Compound; Space group; Case; Functional; Remark; Result; measured
cubic BaZrO3; Pm-3m; -; TPSS; -; electron effective mass 0.50 m_0; -
cubic LiPbTiH₆; #216; -; r2SCAN; -; "DOS near EF (about ±0.2 eV) 0.384 states/eV per atom; spin polarisation of the electronic states near the Fermi level 75.52 %; maximum atom-resolved spin moment 0.526 μB"; -
monoclinic In₂GaAlO₆; #8; -2% equibiaxial strain in (001); r2SCAN; -; "a 11.89 Å; unit cell dimension b 3.061 Å; cell parameter along the c axis 6.486 Å; density ρ 6.154 g/cm^3; ⟨dNN⟩ 1.926 Å; smallest first-neighbour distance of indium 1.975 Å"; -
wurtzite H₄NF; -; -; PBE; -; "wavenumber of the lowest-lying optical phonon at the Brillouin zone centre (negative if imaginary) 62.69 cm⁻¹; average electronic part of the relative permittivity 1.782; zero-frequency electronic refractive index (directional average) 1.335; optical birefringence (extraordinary minus ordinary) 0.001"; refractive index 1.315 (solid, at 589 nm)
ScSi3; Pm-3m; -; LDA; -; "longitudinal sound speed in the polycrystalline material 6.923 km s⁻¹; shear sound speed (polycrystalline) 3.789 km s⁻¹; ΘD (elastic) 512.3 K"; -
high-temperature clinoenstatite (magnesium metasilicate); -; +1.5% equibiaxial strain in (001); rigid-ion Morse (force field); -; average volume per atom 11.3 Å³ per atom; unstrained MgSiO3 (Pbca): volume 10.43 Å³/atom (diffraction)
hexagonal VMnFe₄; #187; +1.5% equibiaxial strain in (0001); PBEsol; doubtful; "maximum atom-resolved spin moment 2.849 μB; strain-induced change in total energy 5.533 meV/atom; mean biaxial stress (tension positive) 5.440 GPa"; -
trigonal LaEuO₃; #156; -; MACE-MPA-0 (machine-learned potential); -; "C44 50.63 GPa; νH 0.342; longitudinal sound speed in the polycrystalline material 4.602 km s⁻¹; shear sound speed (polycrystalline) 2.258 km s⁻¹; ΘD (elastic) 300.1 K"; -